Compound, Space group, Case, Functional, Remark, Mean atomic volume [Å3/atom], experimental value
Al₂CuTi₂, I4mm, "biaxial ε_∥ = -1%, (001) plane", EAM (force field), doubtful: it relaxed to a cell whose proportions differ from the given one's by over 8%, 16.2, -
Ag₃AsSe₃, R3c, "biaxial ε_∥ = -0.75%, (0001) plane", PET-MAD-S 1.6 (machine-learned potential), -, 23.9, unstrained Ag3AsSe3 (R3c): volume = 23.06 Å³/atom (diffraction)
CsCrSb2S7, C2, spins parallel, PBEsol+U, -, 29.6, -
GeLi₂S₃SeSr, Cm, -, HSE06, -, 21.8, -
In2Al4As5Bi, P3m1, -2.25% biaxial strain in the (0001) plane, PBEsol, -, 25.1, -
PbPtSr, P2₁3, -, r²SCAN, -, 30.1, -
Nb, Fd3̄m, -, HSE06, -, 18.5, Nb (Im-3m): volume = 18.07 Å³/atom (diffraction)
AsU, Pm3̄m, -, r2SCAN-L, -, 22.5, AsU (Fm-3m): volume = 23.96 Å³/atom (diffraction)
ordered Mn₃Si₀.₅Ge₀.₅C, I4̄2m, "biaxial ε_∥ = +3%, (001) plane", PBEsol, doubtful, 10.9, -
β-BFe, Pnma, -, r²SCAN, doubtful, 8.2, "volume = 8.23 Å³/atom (300 K, diffraction)"
Co₂Si₂Zr, I4/mmm, "biaxial ε_∥ = -1.5%, (100) plane", r²SCAN, -, 13.0, -
β-GaSe, -, -, SevenNet-0+D3(BJ) (machine-learned potential), -, 24.8, volume = 24.24 Å³/atom (diffraction)
SrLiP, P63/mmc, -, PET-OMat-S (machine-learned potential), -, 22.3, -
Sn2Ge3Se3Te2, R-3m, -, r²SCAN, -, 25.9, -
C₂Ca, I4/mmm, "biaxial ε_∥ = +3%, (001) plane", SevenNet-0+D3(BJ) (machine-learned potential), -, 16.5, unstrained C2Ca (P-1): volume = 16.32 Å³/atom (diffraction)
C₂TaW₂, R3̄m, -, PBEsol, -, 11.8, -
Al7Ni5, Pmm2, -, SevenNet-l3i5 (machine-learned potential), -, 13.2, -
Fe₂O₄Sr, Imma, -, r²SCAN, -, 12.7, Fe2O4Sr (P21/c): volume = 14.32 Å³/atom (diffraction)
ordered SnAs₀.₇₅P₀.₂₅, Pm3̄m, -, r²SCAN, -, 23.2, -
Ag₃In₄Ni₅, P3m1, "ε_[112̄0] = +4.5%, uniaxial", MACE-MPA-0 (machine-learned potential), -, 16.1, -
Br₂HgPb₂S₂, C2/m, -, rev-vdW-DF2, -, 30.2, -
Ag₄Au₃Mg₂, C2/m, pressure: 20 GPa, PBEsol, -, 14.9, -
MgPd₂Zr, P4/mmm, -, r²SCAN, -, 17.4, -
Pb₂V, P6₂22, -, MACE-MPA-0 (machine-learned potential), not the ground state; doubtful: it relaxed to a cell whose proportions differ from the given one's by over 8%, 24.7, -